| crystal | space group | functional | remark | computed energy band gap [eV] | experimental value |
|---|---|---|---|---|---|
| NdBO3 | Pnma | HSE06 | 4f levels left out | 6.4 | - |
| Mg13 O14 Ti3 | Pm-3m | HSE06 | - | 1.6 | - |
| Na1 Sb1 Te2 | P-3m1 | HSE06 | - | 1.0 | Na1 Sb1 Te2 (alloy, Fm-3m): band gap 0.47 eV |
| Al1 As1 S3 Zn3 | Pmn21 | HSE06 | - | 2.9 | - |
| Ba1 Bi1 F6 Rb1 | P3 | r²SCAN+U | - | 6.0 | - |
| Cd1 Mg2 N2 | R-3m | r²SCAN+rVV10 | - | 1.3 | - |
| Be1 Mg1 Te2 | I-42d | HSE06 | - | 2.9 | - |
| Be4 Ge1 N4 | P42/nmc | HSE06 | - | 4.3 | - |
| Mn2 O4 Si1 | Pnma | r²SCAN+U | - | 2.8 | - |
| K2 S5 Sn2 | C2/c | r2SCAN | - | 1.9 | band gap 2.36 eV (monoclinic) |
| La9Ir2In8 | Cmmm | r2SCAN | - | 0.0 | - |
| Ca2 Mn2 Nd2 O9 | P21/c | HSE06 | 4f levels left out | 4.0 | - |